{"formula": "VPtNi", "sg": "Imm2", "xc": "PBE", "volume [Å³ per atom]": 13.1}
{"formula": "zirconium molybdenum nitride ZrMoN2", "sg": "P-6m2", "xc": "PET-MAD-S 1.6 (machine-learned potential)", "volume [Å³ per atom]": 10.8}
{"formula": "VLi6PO8", "sg": "Pm", "xc": "PBEsol", "volume [Å³ per atom]": 10.1}
{"formula": "Ca4LiB3N6", "sg": "Im-3m", "xc": "PET-OMat-S (machine-learned potential)", "volume [Å³ per atom]": 13.0, "expt.": "volume = 12.86 Å³/atom (diffraction)"}
{"formula": "Pd-Au-Sn compound PdAuSn8", "sg": "C222", "xc": "r²SCAN", "volume [Å³ per atom]": 24.8}
{"formula": "2H-lead iodide", "xc": "PBE+D3(BJ)", "volume [Å³ per atom]": 41.8, "expt.": "volume = 41.79 Å³/atom (diffraction)"}
{"formula": "HfTiN2Cl2", "sg": "P21/m", "xc": "MACE-MPA-0+D3(BJ) (machine-learned potential)", "volume [Å³ per atom]": 18.0}
{"formula": "NaK3TeSeO6", "sg": "P3", "xc": "r2SCAN+D3(BJ)", "volume [Å³ per atom]": 17.2}
{"formula": "cubic antiperovskite Ca3GeO", "xc": "PBE", "volume [Å³ per atom]": 21.3, "expt.": "volume = 21.14 Å³/atom (diffraction)"}
{"formula": "AlInPAs", "sg": "R3m", "xc": "SevenNet-0 (machine-learned potential)", "volume [Å³ per atom]": 24.9}
{"formula": "Al4VNbSc2Sb4", "sg": "C222", "xc": "PET-OMat-S (machine-learned potential)", "volume [Å³ per atom]": 19.7}
{"formula": "clinopyroxene MgGeO3", "sg": "C2/c", "xc": "rigid-ion Morse (force field)", "volume [Å³ per atom]": 11.6, "expt.": "volume = 10.88 Å³/atom (293 K, diffraction)"}